## C15 HoRh2
LDA results
V/N: 16.5 Å³/atom
measured: volume 17.06 Å³/atom (diffraction)

## NaCaB5O6(OH)6·5H2O (P-1)
r2SCAN+D4 results
calculated bandgap energy: 5.90 eV